First-principles data

orthorhombic As1 Cd1 P1 Sn1 (space group I2_12_12_1, no. 24)
functional: HISS
volume: 26.4 Å³ per atom

PtAg3 (space group Pm-3m)
functional: HSE06
volume: 16.8 Å³ per atom

trigonal Cd5 Se2 Te4 Zn1 (space group P3m1, no. 156)
functional: PBEsol
volume: 31.0 Å³ per atom

LiNbO3-type LiTaO3, -1.5% strain applied along the [0001] axis
functional: MS1
volume: 10.5 Å³ per atom
experimental value: unstrained LiTaO3 (R3c): volume 10.56 Å³/atom (diffraction)